Calculated properties

Within PBE+D4, NaCuSe in P4/nmm (remark: doubtful: it includes the strain energy of another functional's geometry) is found to have a formation energy from the elements of -0.50 eV per atom.
Within PBE, ordered W$_{0.5}$Mo$_{0.5}$O$_{3}$ in Imma (remark: doubtful: it includes the strain energy of another functional's geometry) is found to have a formation energy from the elements of -2.01 eV per atom.
Within PET-OMAD-S (machine-learned potential), Au$_{2}$PbPSb in Amm2 is found to have a formation energy from the elements of 0.07 eV per atom.
FeCoB in Ima2 was studied in r2SCAN (remark: doubtful: it includes the strain energy of another functional's geometry), where its formation energy from the elements equals -0.24 eV per atom.
Within MACE-MPA-0+D3(BJ) (machine-learned potential), a nanosheet of SnPt$_{2}$S$_{2}$Te$_{2}$Se$_{2}$ is found to have a formation energy from the elements of -0.25 eV per atom.
Within PBEsol, ordered Hf$_{0.5}$ZrTi$_{0.5}$N in Amm2 is found to have a formation energy from the elements of -1.40 eV per atom.
Within r2SCAN+D3(BJ), TiSn$_{2}$Se$_{6}$ in P$\bar{3}$m1 is found to have a formation energy from the elements of -0.70 eV per atom.
Within PET-MAD-S 1.6 (machine-learned potential), ordered PbSe$_{0.5}$Te$_{0.5}$ in R$\bar{3}$m is found to have a formation energy from the elements of -0.60 eV per atom.
ordered PtGe$_{0.5}$Si$_{0.5}$ in Pmma was studied in rev-vdW-DF2 (remark: doubtful: it includes the strain energy of another functional's geometry), where its formation energy from the elements equals -0.47 eV per atom.
Within PBE, SrCd$_{2}$P$_{2}$ in P$\bar{3}$m1 is found to have a formation energy from the elements of -0.61 eV per atom.
TiSnSi$_{2}$O$_{8}$ in P3m1 was studied in MS2 (remark: doubtful: it includes the strain energy of another functional's geometry), where its formation energy from the elements equals -2.39 eV per atom.
CoAl$_{6}$ in C2/m was studied in MACE-MPA-0 (machine-learned potential), where its formation energy from the elements equals -0.11 eV per atom.
Within r2SCAN+rVV10, Y$_{4}$NiPt$_{3}$Sb$_{4}$ in P$\bar{4}$3m is found to have a formation energy from the elements of -1.26 eV per atom.
Within WC, AgCu2Sn in Pmm2 (remark: doubtful: it includes the strain energy of another functional's geometry) is found to have a formation energy from the elements of 0.06 eV per atom.
GaAl2PAs2 in Imm2 was studied in RPBE+D3 (remark: doubtful: it includes the strain energy of another functional's geometry), where its formation energy from the elements equals -0.48 eV per atom.
Within MACE-MPA-0+D3(BJ) (machine-learned potential), InGaO$_{3}$ in R32 is found to have a formation energy from the elements of -1.90 eV per atom.
Within PBE, BaPbO3 in Imma is found to have a formation energy from the elements of -1.69 eV per atom.
Within PET-OMat-S+D3(BJ) (machine-learned potential), aluminum trichloride in C2/m, #12 is found to have a formation energy from the elements of -1.83 eV per atom. As measured, AlCl3 (C2/m) has a formation enthalpy of -704.2 kJ/mol (298.15 K).
CuSe in F-43m was studied in r2SCAN, where its formation energy from the elements equals -0.19 eV per atom. Experimentally, CuSe (P63/mmc) has a formation enthalpy of -0.2047 eV/atom (powder, 298.15 K, calorimetry).
Within PBEsol, brookite (titania) is found to have a formation energy from the elements of -3.15 eV per atom. Experimentally, it has a formation enthalpy of -941.8 kJ/mol (brookite, 298 K).
Within SevenNet-0 (machine-learned potential), Ba3Ti2SnO9 in Cmmm is found to have a formation energy from the elements of -2.83 eV per atom.
ordered Sb$_{2}$S$_{0.5}$Se$_{1.5}$Te in Cm was studied in rev-vdW-DF2, where its formation energy from the elements equals -0.24 eV per atom.
Within LDA, HfSnS$_{4}$ in Pc (remark: doubtful: it includes the strain energy of another functional's geometry) is found to have a formation energy from the elements of -1.02 eV per atom.
Within LDA, W4S5Te3 in Cm (remark: doubtful: it includes the strain energy of another functional's geometry) is found to have a formation energy from the elements of -0.65 eV per atom.